Computed values

[revPBE0] MgAgAs-type PtTiGe, ε_[111] = +1%, uniaxial: theoretical band gap Eg = 2.27 eV
[DFT-HSE06] cubic MgO2, ε_biax = -1.5% in the (001) plane: theoretical band gap Eg = 6.39 eV [measured: MgO2 (Pa-3): optical gap 4.41 eV (nanostructure, UV-Vis absorption)]
[DFT (LDA)] trigonal SnPb5S6 (space group P-3m1, no. 164) (remark: doubtful: the gap is so narrow that the bands may be crossed or inverted): theoretical band gap Eg = 0.13 eV
[DSH] cubic RhPS (space group P2_13, no. 198): theoretical band gap Eg = 2.02 eV
[DFT-r2SCAN] cubic InPd3 (space group Pm-3m, no. 221), ε_[110] = -0.8%, uniaxial: theoretical band gap Eg = 0.00 eV
[M06-HF] trigonal Cd2CaSb2 (space group P-3m1, no. 164), external pressure of 8 GPa: theoretical band gap Eg = 5.34 eV
[optB86b-vdW] monoclinic In2Tl3Cl2Br3 (space group Cm, no. 8), ε_biax = +2.4% in the (001) plane: theoretical band gap Eg = 1.87 eV
[DD-PBE0] hexagonal Sc2O3 (space group P6_3/mmc, no. 194), keeping the In2O3 lattice: theoretical band gap Eg = 5.17 eV [measured: unstrained Sc2O3 (cubic, Ia-3): band gap 6.0 eV]